Formula; Space group; Theory; Remark; Result; measured
MgSr; Pm-3m, cubic; r²SCAN; -; "optical reflectivity R at 450 nm 58 %; optical reflectivity R at 550 nm 62 %; optical reflectivity R at 633 nm 53 %; optical reflectivity R at 650 nm 53 %"; -
barium carbonate; R3m, rhombohedral; r²SCAN; -; effective mass of electrons 1.10 m0; -
Al2Zn4Zr3; C2/m, monoclinic; r²SCAN; -; "CIELAB lightness 74; a* (CIELAB colour) 1; color parameter b* 6; metric chroma C*_ab 6"; -
GaPd4Sr2Ge3; P-4m2, tetragonal; r²SCAN; metallic, and in good metals electrons carry most of the heat; "Pugh's ratio B/G 3.06; longitudinal speed of sound 4.20 km s⁻¹; transverse acoustic velocity 2.01 km s⁻¹; average acoustic velocity 2.26 km s⁻¹; Θ_D 248 K; κ_min 0.63 W/mK"; -
SnMn4Ti5; P4/mmm, tetragonal; r²SCAN; -; calculated band-gap energy 0.0 eV; -
SrCu8P4; I4/m; r²SCAN; -; "CIELAB lightness 70; a* (CIELAB colour) -3; color parameter b* -1; metric chroma C*_ab 3"; -
Hg3AsSe4I; P6_3mc, hexagonal; r²SCAN+rVV10; -; "absolute value of eQV_zz/h at the iodine nucleus 88.7 MHz; highest-frequency I NQR line 26.6 MHz"; -
CuPdTi2; P4/mmm, tetragonal; r²SCAN; -; "Ti 3d PDOS per atom integrated over occupied states 2.9; band center ε_3d − E_F of occupied Ti states -1.70 eV; Pd 4d PDOS per atom integrated over occupied states 9.2; band center ε_4d − E_F of occupied Pd states -3.97 eV; Cu 3d PDOS per atom integrated over occupied states 9.7; band center ε_3d − E_F of occupied Cu states -3.33 eV"; -
ordered Ti2Se2.5S0.5; C2/m, monoclinic; r²SCAN; -; "real dielectric function ε_1(633 nm) -0.56; imaginary permittivity ε″ at 633 nm 13"; -
tantalum tetratelluride; P4/mcc, tetragonal; HSE; -; calculated band gap with SOC 0.00 eV; band gap 0 eV (metallic, no gap)
ZnMg5Ca6; Cmmm, orthorhombic; r²SCAN; -; "imaginary part of the interband dielectric function at 3 eV 5.2; imaginary part of the interband dielectric function at 5 eV 1.8"; -
PaTlOS2; P4/mmm, tetragonal; r²SCAN; -; "conduction-band effective mass parallel to the ab plane 1.4 m0; electron m* (∥ c) 5.7 m0"; -
NbBa3P3O; Pnma, orthorhombic; r²SCAN+rVV10; -; "elastic constant C11 91.4 GPa; elastic constant C12 26.4 GPa; elastic constant C13 19.8 GPa; elastic constant C22 93.5 GPa; elastic constant C23 32.7 GPa; elastic constant C33 71.2 GPa"; -
Zn2Pd9Sb; P4/mmm, tetragonal; r²SCAN; -; "shortest Pd–Zn bond length 2.71 Å; Pd–Pd nearest-neighbor distance 2.74 Å; shortest Pd–Sb bond length 2.79 Å"; -
Pd5YAs; P4/mmm, tetragonal; r²SCAN; -; "absorption cross section per unit volume of a small sphere in water from 400 to 700 nm 17 μm²/μm³; absorption cross section per unit volume of a small sphere in water from 700 to 1350 nm 3.0 μm²/μm³"; -
Rh2LaAs2; C2/m, monoclinic; r²SCAN; -; average interband contribution to Im(ε) in the 800–2500 nm range 23; -